DFT results

Cu₂O(111) slab (Pn3̄m), 9.8 Å thick; DFT (PBEsol); ionisation energy 4.86 eV [expt.: ionisation energy 5.62 eV (cuprite, simple cubic, (111) face, 300 K, photoemission with 6 eV laser light)]
GeSb₂Se₄ (R3m), atomically thin sheet, number of layers: 1; DFT (LDA) (remark: doubtful); electron affinity 4.79 eV
ordered InGa₀.₅Al₀.₅O₃ (P6̄m2), point defect Al_In×, relative to the pure elements, supercell of 30 atoms; DFT (PBEsol); formation enthalpy -3.01 eV
ordered GaAs₀.₅Sb₀.₅(112̄0) slab (P3m1), 4.2 Å thick; DFT (r2SCAN); average nearest-neighbor distance 2.446 Å; separation of the film's two opposite outermost atomic planes 2.859 Å; shortest nearest-neighbor distance 2.393 Å
ordered Al₀.₂₅Ga₀.₇₅P (P4̄3m), point defect Si_Ga, substitution level 1/12; MACE-MPA-0 (machine-learned potential); substitution energy E_sub 0.86 eV
ordered NbW₀.₅Mo₀.₅Se₄ (Pmm2), point defect Br_Se (site 2 of 4), substitution level 1/16; r2SCAN+rVV10; substitution energy E_sub -0.81 eV
B27 FeB; rev-vdW-DF2; net magnetic moment μ 0.55 μB/atom [expt.: saturation moment per atom 0.56 μB (FeB type, bulk magnetic measurements)]
SiGe5N8 (Pm); DFT (LDA); a-axis lattice constant 7.946 Å; unit-cell edge length b 3.043 Å; lattice parameter c 7.960 Å
MoSeTe (R3m), sheet, 3 layers; PET-OMAD-S+D3(BJ) (machine-learned potential); cleavage energy 1.04 J/m2
AlBNSb(112̄0) slab (P3m1), 3.4 Å thick; r2SCAN+rVV10 (remark: doubtful: it includes the strain energy of another functional's geometry); surface energy γ 0.38 J/m2
CuInTe2 (P-4m2), sheet, 3 layers; PBE+D3(BJ); average nearest-neighbor distance 2.794 Å; thickness d from the bottommost to the topmost atom 15.56 Å; average spacing between neighboring layers 5.954 Å
BaCdAlSi₂ (P3m1), point defect V_Cd×, cell size N_atoms = 30; DFT (PBE); mean radial displacement of the defect's first coordination shell (positive outward) -1.069 Å; max. displacement of host atoms 1.190 Å
Ba₆Sr₆Pb₄S₃O (Fmm2); SevenNet-0 (machine-learned potential) (remark: doubtful: the cell and its end members may not have kept one structure); mixing energy relative to Ba₃Sr₃Pb₂O₂ and Ba₃Sr₃Pb₂S₂ in the P4̄m2 structure 16.08 meV per atom
tetragonal PbWO₄(001) slab, 12.3 Å thick; DFT (LDA) (remark: doubtful: it includes the strain energy of another functional's geometry); surface energy γ 0.42 J/m2
Ti2C (Fd-3m), neutral C interstitial, 24-atom cell; DFT (PBEsol); max. displacement of host atoms 0.060 Å
SrCaZr2Al8 (Cm), neutral Al interstitial, 36-atom cell, from the pure elements; DFT (PBE) (remark: doubtful: it includes the strain energy of another functional's geometry); formation enthalpy 3.37 eV